NiSi in Pmmn, (110) surface, 8.9 Å film | GGA-PBE | calculated band gap 0.00 eV [experimental value: bulk NiSi (Pnma): band gap = 0 eV (a metal, no gap)]
face-centered cubic Au, Al_Au center, substituted fraction x = 1/27 | r²SCAN+D4 (remark: doubtful: it includes the strain energy of another functional's geometry) | substitution energy -1.10 eV
SnGe₅Se₂Te₄ in Cm | MACE-MPA-0 (machine-learned potential) | bulk modulus 28 GPa
Mo₃TiCN in Imm2 | GGA-PBEsol | formation energy -0.51 eV/atom
VMoN2 in P-3m1, (10-10) surface, 7.2 Å film | GGA-PBEsol | work function 4.53 eV
Si₃Ge₅ in P4̄3m, Al_Si center, substituted fraction x = 1/12 | GGA-PBE | lattice constant a 5.661 Å | mean distance from the doped site to its 4 nearest neighbours 2.480 Å | change in volume per atom 0.676 %
Ti₂CN(101̄0) in R3̄m, 4.3 Å thick film | r²SCAN | work function 3.99 eV
intermetallic MnCo₃(111) in Pm3̄m, 3.9 Å thick film | vdW-DF-C09 (remark: doubtful) | surface energy 3.29 J/m2
BiSbTe₃, 2D form | LAK | ionization potential 5.22 eV
TiGeSi(100) in Fdd2, 4.9 Å thick film | LDA (remark: doubtful: it includes the strain energy of another functional's geometry) | surface energy 1.47 J/m2
NaYZnN2 in I4mm | LDA | calculated widest gap near the Fermi level 0.889 eV | calculated gap between filled and empty levels 0.889 eV
sodium silver indium sulfide (NaAg₂In₃S₆) in C2/m | PET-OMat-S (machine-learned potential) | bulk modulus 39 GPa
TaWMo in I4mm, Nb substituting for W, 11.1% Nb | r²SCAN | lattice constant a 3.200 Å | lattice constant c 9.667 Å | mean distance from the doped site to its 14 nearest neighbours 2.972 Å | change in volume per atom 0.633 %
PtAuSn4 in R-3m, Pb substituting for Sn (10-fold site), 1 in 16 | GGA-PBE | lattice constant a 4.729 Å | lattice constant c 23.16 Å | mean distance from the doped site to its 10 nearest neighbours 3.183 Å | change in volume per atom 0.734 %
zirconium titanium oxide (ZrTiO₄) in P2/c, (001) facet, 10.2 Å thick film | HSE06 | ionization potential 7.10 eV
lead bromide (PbBr₂) in Cmce, 2D form, 2-layer slab | rev-vdW-DF2 | electron affinity 4.47 eV